Simulation summary

Crystal & Space group & Theory & V/N [Å³/atom] & expt. \\
\hline
Li5Fe3As2O10 & P1 & r2SCAN+U & 9.4 & - \\
Ba2S3 & I41md & HSEsol & 27.8 & - \\
BaAs2O6 & C2/c & r2SCAN meta-GGA & 14.3 & - \\
Ag2CuMnO4 & C2/m & r2SCAN+U & 12.1 & - \\
Mn2RhSn3 & Cmmm & r2SCAN meta-GGA & 20.1 & - \\
NaMnGe2O6 & C2/c & r2SCAN+U & 11.6 & - \\
ScTiN2 & R-3m & r2SCAN meta-GGA & 10.3 & - \\
ordered Sn0.5Ge0.5O2 & Cmmm & r2SCAN meta-GGA & 10.7 & - \\
ZnPbBiSb & R3m & r2SCAN+rVV10 & 33.8 & - \\
Sc2Mg3Ag3 & R3m & r2SCAN meta-GGA & 19.6 & - \\
calcite-type sodium nitrate & - & HSE06 hybrid DFT & 12.7 & volume = 12.48 Å³/atom (293 K, diffraction) \\
Zr4GaGe7 & I-4m2 & r2SCAN meta-GGA & 18.1 & - \\
Sc4Ir7Si6 & Im-3m & r2SCAN meta-GGA & 15.2 & - \\
ScCoRu & Imma & r2SCAN meta-GGA & 15.1 & - \\
Ba4AlNbO8 & Cmmm & HSE06 hybrid DFT & 15.2 & - \\
spinel sodium molybdate & - & r2SCAN meta-GGA & 13.3 & volume = 13.50 Å³/atom (298 K, diffraction) \\
CaGeO3 & I41/a & r2SCAN meta-GGA & 12.1 & CaGeO3 (Pnma): volume = 10.32 Å³/atom (diffraction) \\
NaP4N7 & C2/c & HSE06 hybrid DFT & 11.0 & - \\
Co2RuAl & Fm-3m & r2SCAN meta-GGA & 12.4 & - \\
AgInSeS & I212121 & r2SCAN+rVV10 & 25.8 & - \\
Na3MoO4 & Pmn21 & r2SCAN+U+rVV10 & 14.0 & - \\
Zr3Te2S4 & P3m1 & rev-vdW-DF2 & 24.9 & - \\
Ag2BiO3 & Pnn2 & r2SCAN meta-GGA & 15.2 & volume = 15.10 Å³/atom (diffraction) \\
MgNi2Sn & Fm-3m & r2SCAN+rVV10 & 14.1 & volume = 14.17 Å³/atom (diffraction) \\
Sr2Pd3Bi4 & I4/mmm & r2SCAN meta-GGA & 26.9 & - \\
Li2SrBr4 & Pnma & r2SCAN meta-GGA & 25.6 & - \\
InIrO4 & P21/c & r2SCAN meta-GGA & 11.8 & - \\
Ni8Ru & I4/mmm & r2SCAN+rVV10 & 10.9 & - \\
Bi2O2(SO3) & Pc & r2SCAN meta-GGA & 16.0 & - \\
HoBr2F & Cmcm & r2SCAN+rVV10 & 26.4 & - \\
Sr6HfO8 & Fm-3m & r2SCAN meta-GGA & 17.3 & - \\
La4N3F & Pm-3m & r2SCAN meta-GGA & 18.2 & - \\